Computed values

- CsSmS2 (space group R-3m, no. 166), (11-20) face, 4.2-Å-thick slab: HSE12s largest atomic spin magnetic moment 4.947 μB
- TlCuBiCl6 (space group C2): DFT (PBEsol) largest atomic spin magnetic moment 0.492 μB
- thortveitite-type Mn2P2O7 (space group C2/m, no. 12): r2SCAN+rVV10 (remark: not the ground state) largest atomic spin magnetic moment 4.396 μB
- CrAuSe4 (space group P2/m, no. 10): WC largest atomic spin magnetic moment 3.088 μB
- Ga5AlP2Sb4 (space group P3m1, no. 156), Al-site Cd (Cd_Al), 1 of 4 replaced: SCAN+rVV10 largest atomic spin magnetic moment 0.064 μB
- Mg4Mn3CdS4Te4 (space group Cm): DFT (PBEsol) largest atomic spin magnetic moment 4.245 μB, energy relative to the composition-weighted average of MgCdSTe and MgMnSTe in their Pmc21 forms -2.95 meV atom⁻¹
- CaNi2O5 (space group Cmcm, no. 63): HISS (remark: not the ground state) largest atomic spin magnetic moment 1.481 μB
- Cs3MnCl5 (space group I4/mcm, no. 140): DFT (PBEsol) largest atomic spin magnetic moment 4.205 μB
- Cs2CuMnCl6 (space group I4/mmm, no. 139), (100) face, 10.8-Å-thick slab: DFT (PBEsol) largest atomic spin magnetic moment 3.855 μB
- KMoPO5Cl (space group P4/nmm, no. 129), (100) face, 9.7-Å-thick slab: r2SCAN+rVV10 largest atomic spin magnetic moment 0.491 μB
- Mg3CoF8 (space group C2/m, no. 12): DFT (r2SCAN) largest atomic spin magnetic moment 2.769 μB
- Mg5VO6 (space group C2/m, no. 12), (010) face, 4.5-Å-thick slab: DFT (PBEsol) largest atomic spin magnetic moment 1.429 μB
- KNaRu2O6 (space group C2/c, no. 15): DFT (r2SCAN) (remark: not the ground state) largest atomic spin magnetic moment 0.482 μB
- BaOsO3 (space group Pm-3m): HISS largest atomic spin magnetic moment 1.206 μB
- BiRuF6 (space group R-3): DFT (LDA) largest atomic spin magnetic moment 0.789 μB
- CaRuO3 (space group R-3c, no. 167): DFT (PBEsol) (remark: doubtful) largest atomic spin magnetic moment 0.000 μB
- LaNi2O4 (space group C2/c, no. 15): DFT (r2SCAN) largest atomic spin magnetic moment 0.491 μB
- Sn2NiF6 (space group P-3, no. 147), atomically thin sheet, 2 layers thick: TASK largest atomic spin magnetic moment 1.780 μB
- AmI2 (space group P21/c), (001) surface, 15.2 Å film: DFT (PBEsol) largest atomic spin magnetic moment 6.636 μB
- FeGeO3 clinopyroxene: hybrid DFT (HSE06) largest atomic spin magnetic moment 3.613 μB
- KFeCl4 (space group P21/c, no. 14), (001) face, 4.9-Å-thick slab: HSEsol largest atomic spin magnetic moment 4.010 μB
- Ba3LaRu2O9 (space group P63/mmc): N12 largest atomic spin magnetic moment 0.942 μB; vs expt.: ordered moment = 1.3 μB (6-layer polytype, for Ru, 1.5 K, neutron powder diffraction)
- Mg2ZnNiO4 (space group Pm, no. 6): TASK largest atomic spin magnetic moment 1.703 μB
- MnNi2S6 (space group C2/m, no. 12), atomically thin sheet, 2 layers thick: r2SCAN+rVV10 largest atomic spin magnetic moment 3.033 μB
- V2SnPt2Se10 (space group Cm, no. 8), atomically thin sheet, number of layers: 1: HSE06+D3(BJ) largest atomic spin magnetic moment 1.579 μB
- BaRh2F12 (space group P-1, no. 2): HISS largest atomic spin magnetic moment 1.219 μB
- CsVMo2O8 (space group P-3m1), (10-10) surface, 14.7 Å film: v2-sregTM largest atomic spin magnetic moment 1.637 μB
- CmCl3 (space group P63/m), (10-10) surface, 19.1 Å film: DFT (PBEsol) largest atomic spin magnetic moment 6.676 μB
- V2CdCl6 (space group C2/m, no. 12), atomically thin sheet, 2 layers thick: r2SCAN+rVV10 (remark: not the ground state) largest atomic spin magnetic moment 2.623 μB
- H2CuSeO5 (space group P-1, no. 2): DFT (PBEsol) largest atomic spin magnetic moment 0.649 μB
- M'-type YTaO4, O-site N (N_O) (3-fold site), with 12.5% nitrogen: DFT (r2SCAN) (remark: doubtful) largest atomic spin magnetic moment 0.545 μB
- Np2Ni2In (space group P4/mbm, no. 127), (100) face, 3.5-Å-thick slab: DFT (PBEsol) (remark: not the ground state; doubtful) largest atomic spin magnetic moment 3.531 μB